Simulation summary

C54 TiSi2 by WC (remark: doubtful: it includes the strain energy of another functional's geometry) → heat of formation -0.63 eV atom⁻¹; vs lab value: formation enthalpy -42.9 kcal/mol (298 K)
TaNbO5 (Pm), Ru substituting for Ta, under +2.4% of biaxial strain in the (001) plane (on the ordered crystal's own axes), 1 in 4 by DFT-LDA (remark: doubtful: it includes the strain energy of another functional's geometry) → substitution energy 7.83 eV
ordered Zr0.25Ti0.75Li (#107) by DFT (PBEsol) → heat of formation 0.12 eV atom⁻¹
ordered TiSi0.5Ge0.5 (#47), v_Ti⁰ (site 1 of 2), supercell of 32 atoms by DFT (PBE) → density of states N(E) averaged over approximately EF ± 0.4 eV 0.700 states/eV per atom
Ca2MgPtPd (#44) by SevenNet-l3i5 (machine-learned potential) → heat of formation -0.78 eV atom⁻¹
Na2LiGaAs2 (Cmce), (110) surface, 13.9 Å film by DFT-LDA (remark: doubtful: it includes the strain energy of another functional's geometry) → surface energy 0.65 J/m2
GaBP2 (#160) by DFT (PBE) → lattice parameter a 3.546 Å, cell length c 17.74 Å, density ρ 3.673 g cm⁻³, mean distance to the closest neighbouring atom 2.084 Å, average bond length from B to its 4 closest atoms 2.094 Å
ordered W0.5Mo0.5STe (#8) by PET-OMAD-S+D3(BJ) (machine-learned potential) → incompressibility 89 GPa
Li2CO3 (#12) by DFT (PBEsol) → theoretical electronic band gap 4.44 eV; vs lab value: Li2CO3 (C2/c): optical gap 7.5 eV (roughly, between 7.1 and 7.6 eV by the onset's assumed shape, at 295 K, by reflection electron energy loss spectroscopy)
SrMgO2 (Pnma), (001) surface, 10.8 Å film by SevenNet-l3i5 (machine-learned potential) → surface energy 0.99 J/m2
CaMnSi (#129), Mn_Si⁰, supercell of 24 atoms by DFT (PBEsol) (remark: doubtful) → average outward relaxation of the first-neighbor shell around the defect -0.019 Å, maximum host-atom displacement 0.038 Å
GaAl2P3 (Imm2), (010) surface, 17.5 Å film by DFT (PBE) → electron affinity χ 4.33 eV
Pt2NiCd (#12) by PET-OMat-S (machine-learned potential) → GH 49.92 GPa, E_VRH 136.6 GPa, νH 0.368, speed of sound (longitudinal, polycrystalline) 3.978 km s⁻¹, transverse elastic wave velocity in the polycrystal 1.817 km s⁻¹, ΘD (elastic) 245.0 K
2H-CuInO2 (P63/mmc), (11-20) surface, 5.0 Å film by LDA+U → ionization potential (IP) 5.17 eV
ZrTa2C3 (Pmmm), neutral C interstitial, 24-atom cell by DFT (PBE) → maximum host-atom displacement 0.609 Å
HfO2 (Pca21), (100) surface, 10.4 Å film by DFT (PBE) → electron affinity χ 2.92 eV; vs lab value: HfO2 (phase not stated): electron affinity 2.7 eV
WSSe (#164), isolated sheet, 3 layers thick by PBE+D3(BJ) (remark: doubtful) → electron affinity χ 4.30 eV
ordered In0.5Ga0.5P0.5As0.5 (#21), Ge_Ga, at a (110) biaxial strain of -2.4% (ordered structure's axes), site fraction 1/8 by DFT (r2SCAN) → theoretical widest band gap in the vicinity of the Fermi level 0.533 eV, theoretical HOMO-LUMO gap 0.000 eV
Sc2O3(10-11) surface (#167), 4.4 Å thick by WC → electron affinity χ 1.85 eV
Mg2CdZnO4 (P4mm), Cl substituting for O (next to 1 Cd, 1 Mg and 4 Zn), 1 in 16 by DFT (PBE) → lattice parameter a 3.058 Å, cell length c 10.34 Å, avg. dopant–NN distance (6 neighbors) 2.635 Å, atomic volume change ΔΩ/Ω0 9.532 %
ordered Si0.5Ge0.25Sn0.25 (#160) by DFT (r2SCAN) → average volume per atom 24.3 Å³ per atom
TaNb2N3 (R32), (10-10) surface, 8.9 Å film by DFT (PBE) → theoretical electronic band gap 0.00 eV
ordered W0.5Mo0.5O3 (#4) by PBE+U → average volume per atom 14.4 Å³ per atom
NiFe(10-11) surface (#166), 6.4 Å thick by DFT (r2SCAN) → magnetic moment 1.78 μB per atom
ordered In0.5Ga0.5As (#156) by DFT (r2SCAN) → average volume per atom 25.6 Å³ per atom
WMo2S6, isolated sheet by HSE06@PBE → ionization potential (IP) 6.05 eV
ordered Ta0.5Nb0.5As0.5P0.5 (#44) by optB88-vdW → density of states N(E) averaged over approximately EF ± 0.2 eV 0.160 states/eV per atom
Ti3CN2(001) surface (#71), 18.0 Å thick by WC → work function φ 2.66 eV
ordered Hf0.5Zr0.5O2(010) surface (#11), 7.2 Å thick by DFT (PBE) → ionization potential (IP) 5.78 eV
γ′-Cu3Al(100) surface, 4.2 Å thick by DFT-LDA → density of states N(E) averaged over approximately EF ± 0.2 eV 0.405 states/eV per atom
InGa2N3 (P63mc), Mg substituting for Ga (site 2 of 2), 1 in 12 by DFT (r2SCAN) → substitution energy 0.72 eV
Sn2Sb2Se5 (#8) by WC (remark: without LO-TO splitting) → top zone-centre optical mode 161 1/cm